PdNiSi2 (Pmn21) by r2SCAN meta-GGA => D(E) averaged from about 0.2 eV below to about 0.2 eV above E_F 0.290 states/eV per atom
VNbS4 (P-6m2) by DFT-LDA (remark: doubtful) => spin polarisation of the electronic states near the Fermi level -12.05 %
Ba₂HfTe₄ (I4/mmm) by DFT (PBE) (remark: doubtful) => D(E) averaged from about 0.2 eV below to about 0.2 eV above E_F 0.069 states/eV per atom
Ge₃HfSi₃W₂ (I4mm) by PET-OMat-S (machine-learned potential) => minimum optical phonon frequency ω_min at the Γ point (imaginary modes negative) 85.82 cm⁻¹
PtSe₄Sn (P-3m1) by vdW-DF-cx => D(E) averaged from about 0.2 eV below to about 0.2 eV above E_F 0.141 states/eV per atom
La₄O₄SSe (P2/m) by DFT (PBEsol) => enthalpy of formation -3.2 eV/atom
NaLiNbO2 (P3m1), at 7.5 GPa by DFT (PBE) => average volume per atom 12 Å3/atom
ordered Mg₀.₅Hg₀.₂₅Zn₀.₂₅Te (Cm) by PET-OMat-S (machine-learned potential) => minimum optical phonon frequency ω_min at the Γ point (imaginary modes negative) 25.69 cm⁻¹
germanium(IV) oxide (Pa-3) by CHGNet 0.3.0+D3(BJ) (machine-learned potential) => minimum optical phonon frequency ω_min at the Γ point (imaginary modes negative) 170.8 cm⁻¹
CuIn (R-3m), under 10 GPa pressure by r2SCAN meta-GGA => average volume per atom 16 Å3/atom
A15 vanadium-gallium by DFT (PBE) => lattice constant a 4.787 Å, mass density 6.738 g/cm^3, average nearest-neighbor distance 2.464 Å, smallest first-neighbour distance of vanadium 2.393 Å, distance from V to its farthest first-shell neighbor 2.931 Å [experimental value: a = 4.816 Å (A15), density 6.64 g/cm³ (x-ray lattice parameters)]
SrMnSbF (P4/nmm), +1.5% biaxial strain in the (001) plane by r2SCAN meta-GGA => calculated minimum direct energy gap 1.179 eV
AlCuGaS₄, ultrathin sheet by r2SCAN meta-GGA => D(E) averaged from about 0.2 eV below to about 0.2 eV above E_F 0.287 states/eV per atom
ordered SrZr₀.₅Ti₀.₅O₃ (P4mm) by PBEsol+U => calculated band gap 2.7 eV
BCoFe (Ima2), (001) biaxial strain, ε = +3% by DFT (PBEsol) => distance from B to its farthest first-shell neighbor 2.174 Å, out-of-plane strain ε_⊥ for the (001) orientation -2.345 %
ordered KMgP₀.₅Sb₀.₅ (P3m1) by DFT (PBE) => average volume per atom 36 Å3/atom
Br₂CsIPb (Pmmm) by TPSS => calculated band gap 2.6 eV
NbO₄Tl (Cmmm) by DFT (PBE) => electron band mass 0.28 m_0
hafnium(IV) oxide (C2/m) by optB88-vdW => average volume per atom 15 Å3/atom [experimental value: HfO2 (P21/c): volume 11.53 Å³/atom (diffraction)]
wurtzite zinc monosulfide by DFT (PBEsol) => average volume per atom 19 Å3/atom [experimental value: volume 19.81 Å³/atom (diffraction)]
BaO₇Pb₂Zr (Imma) by DFT (PBE) => average volume per atom 15 Å3/atom
C₂TaW₃ (P6₃/mmc) by SevenNet-0 (machine-learned potential) => elastic stiffness constant C44 32.91 GPa
In4SeS3 (P-3m1) by GLLB-SC => directionally averaged hole effective mass (harmonic mean) 0.349 m_0
AgAuCu₂ (Pmm2), (001) biaxial strain, ε = -1% by LDA (VWN) => calculated band gap 0.0 eV